{"formula": "rock-salt LiCl", "sg": "Fm-3m", "xc": "PET-OMat, Reuss's bound at 300 K, on a structure that the potential relaxed and DFT didn't", "B0 [GPa]": 26, "expt.": "bulk modulus = 29.8 GPa (rocksalt, 298 K, isothermal, from compiled compressibilities)"}
{"formula": "rock-salt NaF", "sg": "Fm-3m", "xc": "vdW-DF3-opt2", "B0 [GPa]": 50, "expt.": "bulk modulus = 48.3 GPa (rock salt, single crystal, 298 K, adiabatic, from single-crystal elastic constants, ultrasonic pulse)"}
{"formula": "BaMnF4", "sg": "Cmc21", "xc": "r²SCAN+U", "B0 [GPa]": 58}
{"formula": "smithsonite (zinc(II) carbonate)", "xc": "r²SCAN, Reuss's bound, as under hydrostatic pressure", "B0 [GPa]": 130, "expt.": "bulk modulus = 124 GPa"}
{"formula": "inverse spinel cobalt ferrite", "sg": "Imma, orthorhombic", "xc": "r²SCAN0", "B0 [GPa]": 209, "expt.": "CoFe2O4 (inverse spinel, Fd-3m): bulk modulus = 179.4 GPa (298 K, reciprocal of compressibility)"}
{"formula": "zirconium orthogermanate", "sg": "I4_1/a, tetragonal", "xc": "BLYP", "B0 [GPa]": 187, "expt.": "bulk modulus = 238 GPa"}
{"formula": "CsCl-type TiFe", "xc": "OFR2", "B0 [GPa]": 211}
{"formula": "yttrium iron garnet (Y3Fe5O12)", "xc": "B3LYP", "B0 [GPa]": 156, "expt.": "bulk modulus = 163.97 GPa (garnet, cubic, 293 K, adiabatic, from single-crystal elastic constants, ultrasonic pulse)"}
{"formula": "zirconium dodecaboride", "sg": "Fm-3m, cubic", "xc": "BLYP", "B0 [GPa]": 221, "expt.": "bulk modulus = 234 GPa (from elastic constants measured at low temperature)"}
{"formula": "Be3 Mn4 O12 S1 Si3", "sg": "P-43n, cubic", "xc": "AM05", "B0 [GPa]": 114, "expt.": "bulk modulus = 111 GPa (helvite, single crystal, single-crystal compression)"}
{"formula": "B2 titanium nickelide", "xc": "revPBE+D3", "B0 [GPa]": 179, "expt.": "bulk modulus = 140 GPa (B2)"}
{"formula": "reedmergnerite (NaSi3BO8)", "xc": "revPBE+D3, Reuss's bound, as under hydrostatic pressure", "B0 [GPa]": 67, "expt.": "bulk modulus = 69 GPa (reedmergnerite, single crystal, high-pressure X-ray diffraction)"}
{"formula": "spinel zinc chromite", "xc": "BLYP", "B0 [GPa]": 166, "expt.": "bulk modulus = 183.1 GPa (spinel)"}
{"formula": "pseudobrookite magnesium dititanate", "xc": "vdW-DF2", "B0 [GPa]": 152, "expt.": "bulk modulus = 158 GPa (karrooite (pseudobrookite type), disordered cations, K' fixed at 4, high-pressure X-ray diffraction)"}
{"formula": "KAl3(SO4)2(OH)6", "sg": "R-3m", "xc": "PBEsol, Reuss's bound at 300 K, on the crystal relaxed again in that", "B0 [GPa]": 47}
{"formula": "1T-titanium(IV) selenide", "sg": "P-3m1, trigonal", "xc": "LDA, Reuss's bound, as under hydrostatic pressure", "B0 [GPa]": 46}
{"formula": "Bi12GeO20", "sg": "I23", "xc": "optB86b-vdW", "B0 [GPa]": 61, "expt.": "bulk modulus = 63.3 GPa"}
{"formula": "Th3P4-type La3S4", "xc": "revPBE", "B0 [GPa]": 66, "expt.": "bulk modulus = 71.3 GPa (experimental value quoted in Table 1)"}
{"formula": "tetragonal tungsten silicide", "sg": "I4/mmm, tetragonal", "xc": "r2SCAN meta-GGA", "B0 [GPa]": 236, "expt.": "bulk modulus = 222 GPa"}
{"formula": "bütschliite K2Ca(CO3)2", "xc": "BLYP, Reuss's bound, as under hydrostatic pressure", "B0 [GPa]": 33, "expt.": "bulk modulus = 46.9 GPa (single crystal, 295 K, single-crystal and powder synchrotron XRD in a diamond anvil cell)"}
{"formula": "dioptase (CuSiO3·H2O)", "xc": "revPBE+D3", "B0 [GPa]": 87}
{"formula": "B2 ruthenium monoaluminide", "xc": "PET-OMAD, Reuss's bound at 300 K, on a structure that the potential relaxed and DFT didn't", "B0 [GPa]": 198, "expt.": "bulk modulus = 208 GPa"}
{"formula": "dipotassium magnesium dicarbonate", "sg": "R-3m, rhombohedral", "xc": "revPBE, Reuss's bound, as under hydrostatic pressure", "B0 [GPa]": 27, "expt.": "bulk modulus = 57 GPa (single crystal, synchrotron single-crystal XRD in a diamond-anvil cell)"}
{"formula": "zinc-blende aluminium antimonide", "xc": "HSEsol", "B0 [GPa]": 59, "expt.": "bulk modulus = 58 GPa (zincblende)"}
{"formula": "rhombohedral perovskite lanthanum aluminium oxide", "xc": "LAK", "B0 [GPa]": 196, "expt.": "bulk modulus = 190 GPa"}
{"formula": "sodium chlorate", "sg": "P2_13, cubic", "xc": "r²SCAN, Reuss's bound at 300 K", "B0 [GPa]": 25, "expt.": "bulk modulus = 25.58 GPa (cubic, 298 K, adiabatic, from single-crystal constants, ultrasonic pulse)"}
{"formula": "2H-molybdenum(IV) selenide", "sg": "P6_3/mmc, hexagonal", "xc": "vdW-DF2", "B0 [GPa]": 38, "expt.": "bulk modulus = 45.7 GPa (2H, high-pressure X-ray diffraction)"}
{"formula": "uraninite (uranous oxide)", "xc": "optB88-vdW", "B0 [GPa]": 206, "expt.": "bulk modulus = 208.9 GPa (fluorite, 296 K, adiabatic, from single-crystal constants, ultrasonic pulse)"}
{"formula": "chalcopyrite zinc tin diarsenide", "sg": "I-42d, tetragonal", "xc": "SCAN", "B0 [GPa]": 62}
{"formula": "cubic cadmium(II) telluride", "xc": "B3LYP", "B0 [GPa]": 34, "expt.": "bulk modulus = 42.4 GPa (cubic, 298 K)"}
{"formula": "Mn3Sn", "sg": "P63/mmc", "xc": "rev-vdW-DF2", "B0 [GPa]": 123, "expt.": "bulk modulus = 64.5 GPa (hexagonal kagome, antiferromagnetic, single crystal, 300 K, resonant ultrasound spectroscopy)"}
{"formula": "chalcopyrite ZnSnP2", "sg": "I-42d", "xc": "r²SCAN+D4", "B0 [GPa]": 76, "expt.": "bulk modulus = 69.4 GPa (chalcopyrite, 298 K)"}